DFT results

Formula; Symmetry; Method; Remark; Phonon-limited in-plane resistivity ρab at room temperature [μΩ-cm]; 300 K lattice-scattering resistivity along c [μΩ-cm]; λep; Electron mean free path (EMFP) at room temperature [nm]; measured
Hf2InC MAX phase; P6_3/mmc, hexagonal; GGA-PBEsol; -; 8.746; 40.88; 0.156; 17.36; resistivity 20 μΩ cm (polycrystal, 295 K)
NbSiAs; P4/nmm, tetragonal; r²SCAN; doubtful: the k-mesh, or the interpolation on it, may be too coarse; 36.48; 52.83; 0.155; 13.92; resistivity 410 μΩ cm (300 K)